Computed values

With PET-OMAD-S (machine-learned potential), we obtain for Ta2Nb2CN3 (space group I4/mmm) (+3% biaxial strain in the (001) plane) an average volume per atom of 11.1 Å3/atom.
Calculations on Fe2Co2PtNi (space group P4mm) (+3.6% biaxial strain in the (001) plane) with SevenNet-0 (machine-learned potential) yield an average volume per atom of 12.2 Å3/atom.
In experiments on SiC (F-43m) at ambient pressure, the volume is 10.35 Å³/atom (diffraction). With r2SCAN, we obtain for zinc-blende SiC (P = 10 GPa) an average volume per atom of 9.9 Å3/atom.
Calculations on Ni₃Ag₃Sn₂ (space group Pmm2) (uniaxial strain ∥ [001]: -0.8%) with PBE yield an average volume per atom of 16.2 Å3/atom.
Calculations on Mo₂Se₃Te (space group Imm2) ((010) in-plane biaxial strain of +3%) with MACE-MPA-0+D3(BJ) (machine-learned potential) yield an average volume per atom of 22.3 Å3/atom.
With PBEsol, we obtain for Ag2NiSn (space group Pmm2) an average volume per atom of 16.2 Å3/atom.
Calculations on InGaSe₂ (space group P4/ncc) with rev-vdW-DF2 yield an average volume per atom of 25.8 Å3/atom.
With PET-OMat-S (machine-learned potential), we obtain for TaWCr2P4 (space group Amm2) an average volume per atom of 13.8 Å3/atom.
With LDA, we obtain for KCdBi (space group P4/nmm) an average volume per atom of 31.1 Å3/atom.
In experiments on unstrained KTaO3 (Pm-3m), the volume is 12.69 Å³/atom (298 K, diffraction). With PET-OMat-S (machine-learned potential), we obtain for cubic perovskite KTaO₃ ((001) in-plane biaxial strain of -3%) an average volume per atom of 12.4 Å3/atom.
Calculations on Pb₂TiSnO₆ (space group P4/mmm) (P = 8 GPa) with PBEsol yield an average volume per atom of 12.3 Å3/atom.
Calculations on Sc₃Ga₂Al₃N₈ (space group P3m1) with PBEsol yield an average volume per atom of 12.1 Å3/atom.
With SevenNet-l3i5 (machine-learned potential), we obtain for Cd₂STe (space group R3m) (P = 0.5 GPa) an average volume per atom of 30.6 Å3/atom.
Calculations on YSc₃Ga₂N₆ (space group Pmm2) with PET-MAD-S 1.6+D3(BJ) (machine-learned potential) yield an average volume per atom of 11.2 Å3/atom.
As measured, AgCl (Fm-3m) has a volume of 21.33 Å³/atom (diffraction). With PET-OMat-S (machine-learned potential), we obtain for AgCl (space group F4̄3m) an average volume per atom of 27.7 Å3/atom.
Calculations on HfTi₃N₄ (space group R3̄m) with PBEsol yield an average volume per atom of 9.8 Å3/atom.